Simulation summary

Task: estimate the r2SCAN result for VNbSiN (R3m).
Answer: E_f -0.70 eV per atom

Task: estimate the SevenNet-l3i5 (machine-learned potential) result for CuAu-ordered AgInSe2 (P-4m2).
Answer: lowest zone-center optical phonon frequency (negative if imaginary) 36.92 cm-1

Q: What does PBE give for NiCu5Al2 (R-3m)?
A: The computed energy band gap is 0.00 eV.

Q: What does PBEsol give for TaSiC2 (P63mc)?
A: The E_f is 0.10 eV per atom.

Q: What does r2SCAN give for AuScTe2 (P-3m1)?
A: The average volume per atom is 26.0 Å³ per atom.

Q: What does WC give for hexagonal WO3 (P6/mmm)?
A: The total-energy difference E − E_P4/nmm is 19.22 meV per atom.

Q: What does PBEsol give for NaKNb2O6 (R3)?
A: The average electron effective mass is 0.68 m₀.

Measurements on KTcO4 (scheelite, I41/a) at ambient pressure find a = 5.63, c = 12.867 Å.
Q: What does PBE give for scheelite-type KTcO4 (I41/a) (at a pressure of 3 GPa)?
A: The unit-cell edge length a is 5.572 angstrom, the c lattice constant is 12.56 angstrom, the crystal density is 3.423 g/cm3, the average nearest-neighbor distance is 1.893 angstrom, the shortest K–X distance (X in the first shell) is 2.738 angstrom and the maximum distance from K to its first-shell neighbors is 2.790 angstrom.

Q: What does RPBE give for TiPtSi (F-43m) (+0.5% strain applied along the [001] axis)?
A: The elastic strain energy is 0.165 meV per atom and the applied uniaxial stress (σ > 0 for tension) is 0.606 GPa.

Task: estimate the PBEsol result for Mg2Cd2STe3 (Pmm2).
Answer: harmonic mean of the directional hole effective masses 0.538 m₀

As measured, TiO2 (anatase, I41/amd) has a smallest direct gap of 3.5 eV.
Q: What does HSE06 give for columbite TiO2?
A: The computed Eg (direct) is 4.325 eV.

As measured, unstrained Cs2HgCl4 (Pnma) has a volume of 35.14 Å³/atom (diffraction).
Q: What does PBEsol give for Cs2HgCl4 (P21) ((010) biaxial strain, ε = -0.8%)?
A: The average volume per atom is 35.4 Å³ per atom.

Task: estimate the r2SCAN result for KLaZr2O6 (Pmm2) (remark: doubtful).
Answer: average electron effective mass 0.72 m₀

Task: estimate the revPBE result for LuIn3 (Pm-3m).
Answer: E_f -0.29 eV per atom

Q: What does MACE-MPA-0 (machine-learned potential) give for Cr3P (I-4) ((001) biaxial strain, ε = +1.5%) (remark: doubtful)?
A: The average volume per atom is 11.5 Å³ per atom.

Task: estimate the PBEsol+D3(BJ) result for CdZnSSe (P3m1) ((0001) in-plane biaxial strain of +1.5%, no out-of-plane cell relaxation).
Answer: harmonic mean of the directional hole effective masses 0.282 m₀

Q: What does LDA give for a 2D form of GaScS3?
A: The electron affinity χ is 5.85 eV.

Task: estimate the MACE-MPA-0+D3(BJ) (machine-learned potential) result for Ca2TiPtO6 (C2/m) ((010) biaxial strain, ε = -0.5%).
Answer: average volume per atom 11.2 Å³ per atom

Task: estimate the PET-OMAD-S+D3(BJ) (machine-learned potential) result for diaspore-type HScO2.
Answer: average volume per atom 9.4 Å³ per atom

Q: What does LDA give for WVS2Se2 (P3m1)?
A: The magnetization M is 0.10 μ_B/atom.

Q: What does PBE give for Ga7P4Sb3 (Cm) (+1.5% biaxial strain in the (001) plane)?
A: The unit-cell edge length a is 13.83 angstrom, the unit-cell parameter b is 4.170 angstrom, the c lattice constant is 12.14 angstrom, the crystal density is 4.659 g/cm3, the average nearest-neighbor distance is 2.458 angstrom and the shortest Sb–X distance (X in the first shell) is 2.624 angstrom.

Task: estimate the PBE+D3(BJ) result for ZrSiTe (P4/nmm) (-2% strain applied along the [110] axis).
Answer: elastic strain energy 5.547 meV per atom and applied uniaxial stress (σ > 0 for tension) -4.294 GPa

Q: What does r2SCAN give for RbNa7Co2O6 (C2/m)?
A: The largest local magnetic moment (spin contribution) is 2.510 μ_B.

Q: What does PBEsol give for ordered InP0.5Sb0.5 (P-4m2) (applied [100]–[001] shear of +1.2%) (remark: without LO-TO splitting)?
A: The highest-frequency Γ mode without LO–TO splitting is 276 cm-1.